{"formula": "Hg7S5SeTe", "sg": "R3m, rhombohedral", "xc": "LDA", "remark": "doubtful: it includes the strain energy of another functional's geometry", "formation energy from the elements [eV per atom]": -0.22}
{"formula": "CdGe3Zn2O6", "sg": "Cmm2, orthorhombic", "xc": "vdW-DF-cx", "calculated band gap [eV]": 0.00}
{"formula": "Ba2Cu4Sn3Bi", "sg": "P-4m2, tetragonal", "case": "+2% biaxial strain in the (100) plane", "xc": "PET-MAD-S 1.6 (machine-learned potential)", "energy difference ΔE with respect to the unstrained lattice [meV atom⁻¹]": 5.494, "avg. in-plane stress (+ = tension) [GPa]": 1.790}
{"formula": "Cr3Si-type V3Pt", "case": "-1% biaxial strain in the (001) plane", "xc": "MEAM (force field)", "energy difference ΔE with respect to the unstrained lattice [meV atom⁻¹]": 2.859, "avg. in-plane stress (+ = tension) [GPa]": -3.320}
{"formula": "NiCu5Pd3", "sg": "Imm2, orthorhombic", "xc": "PBEsol+DMFT", "largest paramagnetic-state d-shell local moment at long times [μB]": 0.541, "largest instantaneous d-shell moment m_inst [μB]": 1.015, "quasiparticle mass renormalisation": 1.810}
{"formula": "CaGe2P2", "sg": "R-3m, rhombohedral", "case": "+1.6% biaxial strain in the (0001) plane", "xc": "PET-MAD-S 1.6 (machine-learned potential)", "atomic volume [Å3/atom]": 20.9}
{"formula": "Ba2Sr2SnS5", "sg": "P1, triclinic", "case": "P1 order with 50% unlike pairs", "xc": "HSE06", "calculated band gap [eV]": 2.40}
{"formula": "Fe3Se", "sg": "Cmcm, orthorhombic", "xc": "optB88-vdW", "net magnetic moment μ [Bohr magnetons per atom]": 1.95}
{"formula": "Mn2Fe4PdNi5", "sg": "Pmm2, orthorhombic", "xc": "r²SCAN", "remark": "doubtful: it relaxed to a cell whose proportions differ from the given one's by over 8%", "formation energy from the elements [eV per atom]": -0.13}
{"formula": "Fe3CuSi4", "sg": "R3, rhombohedral", "xc": "GGA-PBEsol", "D(E) averaged from about 0.2 eV below to about 0.2 eV above EF [states/eV per atom]": 0.736, "spin polarisation in the vicinity of the Fermi level [%]": -55.35, "highest spin magnetic moment among all atomic sites [μB]": 0.316}
{"formula": "Cs2H2Te", "sg": "C2/c", "case": "+1% biaxial strain in the (010) plane", "xc": "HSE06", "electron band mass [m_0]": 0.59}
{"formula": "CdAs2", "sg": "Pna21", "xc": "GGA-PBEsol", "remark": "doubtful", "hole effective mass (harmonic mean over directions) [m_0]": 0.392, "lab value": "CdAs2 (I4122): hole mass 0.346 m_e (in the basal plane, cyclotron resonance)"}